* Mn3FePdNi5 (Pmm2): DFT (LDA) density of states within about 0.4 eV of the Fermi level 1.391 states/eV per atom, spin polarisation near the Fermi level 9.05 %, largest spin moment on one atom 2.794 μB
* CdHgZn2Se4 (P1), Ga on the Zn site (site 2 of 2), 1 of 8 replaced: DFT (LDA) substitution energy 0.87 eV
* Ba2CaSnTe4 (P2/m), neutral Sn vacancy, 32-atom supercell: DFT (r2SCAN) mean outward shift of the defect site's first shell of neighbours 0.121 Å, largest shift of a host atom 0.158 Å
* CV2 (Pbcn): PET-OMAD-S (machine-learned potential) volume 10.6 Å³/atom; vs experimental value: volume = 10.99 Å³/atom (diffraction)
* BaCuBi (P-6m2), neutral Bi vacancy, 24-atom cell, from the pure elements: LAK (remark: doubtful: it includes the strain energy of another functional's geometry) defect formation energy 2.92 eV
* TiV2(10-10) (P63/mmc), 13.0 Å slab: SOGGA (remark: doubtful: it includes the strain energy of another functional's geometry) surface energy 2.33 J/m2
* Ni2Mo3O8 (P63mc), Sb on the Mo site, 1 of 6 replaced: DFT (PBEsol) net spin moment of the cell 7 μB, largest spin moment on one atom 1.479 μB
* NiAu2 (I4/mmm), Pd substituting for Au, 1 in 18: DFT (r2SCAN) (remark: doubtful) spin polarisation near the Fermi level -22.65 %, net spin moment of the cell 2.848 μB
* Bi2Ge3O9 (P63/m), Ga on the Ge site, 1 of 6 replaced: DFT (r2SCAN) lattice constant a 6.937 Å, lattice constant c 9.977 Å, mean distance from the doped site to its 4 nearest neighbours 1.831 Å, change in volume per atom -1.182 %
* Mg2CdZn2Te5 (I-4m2), (100) surface, 8.9 Å film: PET-OMAD-S (machine-learned potential) surface energy 0.30 J/m2
* LaLu2TaO7 (Cmcm), Ti on the Ta site, 1 of 4 replaced: DFT (PBEsol) substitution energy 1.93 eV
* ZrWMoS6 (Cm), nanosheet, 1-layer: r2SCAN+rVV10 energy of formation -1.10 eV/atom